Computed values

compound, space group, method, bulk modulus [GPa], experiment
tetragonal IrPt, P4/nmm, r2SCAN, 315, "Ir0.5Pt0.5 (fcc solid solution, Fm-3m): bulk modulus 321 GPa (300 K, synchrotron XRD in diamond anvil cell)"
orthorhombic CeTh7O16, Fmmm, r2SCAN, 198, -
rhombohedral La2Zn17, R-3m, r2SCAN, 88, -
Sc2Te3, R-3m, r2SCAN, 22, -
hexagonal CsBiTe2, P6_3/mmc, r²SCAN+rVV10, 29, -
Ga7Te8Cl5, P1, r²SCAN+rVV10, 15, -
tetragonal Ba5Pt2In, I4/mcm, r2SCAN, 27, -
trigonal Y6PtCu23Zn6, P3m1, PBEsol, 124, -
monoclinic Ti6O7N3, Cm, r2SCAN, 205, -
Ca8Gd15CuO32, C2/m, r2SCAN, 109, -
rhombohedral Cs2Sn(IO3)6, R-3, r2SCAN, 25, -
ThCoNiGa2, P4/nmm, LDA, 149, -